Compound	Symmetry	Functional	Remark	Result	expt.
GaZrTe	I4/mmm, no. 139	DFT (r2SCAN)	-	bulk modulus 90 GPa	-
Ca2PdAu	Amm2	DFT (r2SCAN)	-	volume 24.3 Å³/atom	-
TlGeBr3	R3m	r2SCAN+rVV10	-	energy of formation -0.70 eV/atom	-
AsP	Cmc21	hybrid DFT (HSE06)	-	calculated least direct gap 0.39 eV	AsP (alloy, Cmce): band gap 0.23 eV (FTIR absorption)
HfTaCo2H6	Amm2, no. 38	DFT (r2SCAN)	-	largest atomic moment 1.03 μB; magnetisation 0.00 T; size of the spin polarisation at Fermi level 0.0 %; lead of parallel spins over the best other order -13 meV per magnetic atom	-
tetragonal Rh2MnSb	-	r2SCAN+rVV10	-	calculated band gap 0.00 eV	-
Co3Ni	P6_3/mmc, no. 194	DFT (PBEsol)	-	energy of formation -0.03 eV/atom	-
Cs2Li3I5	C2/m, no. 12	G0W0@r2SCAN (with r2SCAN's spin-orbit coupling added)	-	calculated least direct gap by G0W0 with spin-orbit coupling 6.07 eV; calculated excess of the least direct gap over the band gap by G0W0 with spin-orbit coupling 0.00 eV	-
Rb2SeO3	P-3m1, no. 164	G0W0 with the Bethe-Salpeter equation (from r2SCAN)	estimated for the indirect exciton, with the direct one at 5.48 eV	calculated optical gap by G0W0 and the Bethe-Salpeter equation 5.23 eV	-
LiAgPdI6	P312, no. 149	r2SCAN+rVV10	-	net moment 0.00 μB/atom	-
CaMnGa2Si	P4/nmm, no. 129	DFT (r2SCAN)	-	largest atomic moment 3.60 μB; magnetisation 0.00 T; size of the spin polarisation at Fermi level 0.0 %; lead of parallel spins over the best other order -175.7 meV per magnetic atom	-
LiSrAs	Pnma, no. 62	DFT (PBE)	-	density 4.00 g/cm³; energy above competing phases -62 meV/atom; cohesive energy 3.10 eV/atom	-
CsHg2F6	P4/mmm, no. 123	DFT (r2SCAN)	-	energy of formation -1.78 eV/atom	-
Cs3CuBi2	C2/m	DFT (r2SCAN)	-	density 5.16 g/cm³; cohesive energy 2.04 eV/atom; states at Fermi level 0.075 per eV per atom	-
Mg2Cu3Zn	R-3m	DFT (PBE)	-	density 5.63 g/cm³; energy above competing phases -9 meV/atom; cohesive energy 2.63 eV/atom; states at Fermi level 0.39 per eV per atom	-
CuMnCr2O6	P1, no. 1	DFT (r2SCAN)	-	density 5.51 g/cm³; energy above competing phases 26 meV/atom; cohesive energy 5.06 eV/atom; states at Fermi level 0.10 per eV per atom	-